tetragonal In2GaP2As [I-4m2] was studied in MACE-MPA-0 (machine-learned potential), where its volume per atom equals 25.6 A^3/atom.
tetragonal Pd3AuZn4 [P4/mmm] was studied in PET-OMat-S (machine-learned potential), where its volume per atom equals 14.9 A^3/atom.
Within SG4, orthorhombic Ba2Y2TeSe3H2 [Fmmm] is found to have a volume per atom of 26.6 A^3/atom.
Within HSE, orthorhombic MgHN [Ama2] is found to have a volume per atom of 9.5 A^3/atom. Experiment gives MgHN (P6/m) a volume of 11.87 Å³/atom (300 K, diffraction).